Simulation summary

VRuNb2O8 (Immm), (001) plane strained biaxially by -1% by PBEsol (remark: doubtful) → net magnetization 0.0 Bohr magnetons per atom
La2CoAlO6 (P4/mmm) by PBEsol → net magnetization 0.1 Bohr magnetons per atom
Sn2FeTaO6 (P4/mmm) by WC (remark: not the ground state) → net magnetization 0.4 Bohr magnetons per atom
FeB-type MnB (Pnma) by PBE → net magnetization 0.9 Bohr magnetons per atom [lab value: saturation moment per atom = 0.96 μB (extrapolated to 0 K)]
ZnCr2O4 (Fd-3m), (001) plane strained biaxially by +2.4% by r2SCAN (remark: not the ground state) → net magnetization 0.9 Bohr magnetons per atom
SrBeTiPb2 (P4/nmm), (001) plane strained biaxially by -0.75% by PBE (remark: doubtful) → net magnetization 0.3 Bohr magnetons per atom
MnBr2 (C2/m), (001) plane strained biaxially by +1.6% by LDA → net magnetization 0.0 Bohr magnetons per atom
Fe3Pt4Ni5 (Pmmm), -1.2% uniaxial strain along [001] by PBEsol → net magnetization 1.1 Bohr magnetons per atom
AgFeO2 (R-3m) by PBE → net magnetization 0.3 Bohr magnetons per atom
MnFePd3Pt3 (Amm2), keeping the MnFePd3Ni3 lattice by LDA → net magnetization 1.0 Bohr magnetons per atom
Fe2Co3Ni3 (Pmmm) by LDA → net magnetization 1.5 Bohr magnetons per atom
C14 Laves phase NbFe2 (P63/mmc), +1.5% shear, axes [0001] and [1-100] by PBE → net magnetization 0.7 Bohr magnetons per atom
Sr3Rh2O7 (I4/mmm) by PBEsol → net magnetization 0.2 Bohr magnetons per atom
Mn3ZnC (Pm-3m), FM ordering by PBE → net magnetization 1.1 Bohr magnetons per atom [lab value: Mn3ZnC (cubic perovskite, Pm-3m): saturation moment per atom = 0.942 μB (ferromagnetic cubic phase, extrapolated from 231 K)]
FeNi2 (Cmmm), (100) plane strained biaxially by +0.75% by PBE → net magnetization 1.3 Bohr magnetons per atom [lab value: unstrained FeNi2 (alloy, Fm-3m): saturation moment per atom = 1.444 μB (2 K, SQUID)]
Hf4CoP (P4/mcc) by PBE → net magnetization 0.0 Bohr magnetons per atom